First-principles data

We ran r²SCAN on Ga$_{3}$PAsN (Imm2, #44) and found that its atomic volume is 18 Å3/atom.

When Ga4NAs2Sb (I-42m) is calculated with B1WC, the atomic volume is 20 Å3/atom.

We ran HSE on ordered LaW$_{2}$Si$_{0.5}$Ge$_{1.5}$C (I4mm, #107) (-0.8% uniaxial strain along [110]) and found that its atomic volume is 17 Å3/atom.

We ran r²SCAN on YCoH$_{6}$ (R$\bar{3}$m, #166) and found that its atomic volume is 7 Å3/atom.

We ran GGA-PBEsol on MgSbTe$_{2}$Br (C2/m, #12) and found that its atomic volume is 31 Å3/atom.

When CaLaRu2Sn2 (P4mm) (+3% biaxial strain in the (001) plane) is calculated with MACE-MPA-0 (machine-learned potential), the atomic volume is 26 Å3/atom.

We ran HSE on KSbO$_{2}$ (C2/c, #15) and found that its atomic volume is 20 Å3/atom.

When YZrO$_{2}$ (P4/mmm, #123) is calculated with OFR2, the atomic volume is 13 Å3/atom.

When BeCdO$_{2}$ (Pmn2$_{1}$, #31) is calculated with HSE, the atomic volume is 10 Å3/atom.

When β-NaFeO2-type zinc germanium dinitride (+1.5% biaxial strain in the (001) plane) is calculated with SOGGA11, the atomic volume is 12 Å3/atom. In the lab, unstrained ZnGeN2 (Pna21) shows a volume of 11.40 Å³/atom (diffraction).

When Ti4MoWC4 (Pm) (-1.5% biaxial strain in the (001) plane) is calculated with GGA-PBEsol, the atomic volume is 11 Å3/atom.

We ran MACE-MPA-0 (machine-learned potential) on LiRuO$_{3}$ (P2$_{1}$/m, #11) (remark: doubtful: it relaxed to a cell whose proportions differ from the given one's by over 8%) and found that its atomic volume is 13 Å3/atom.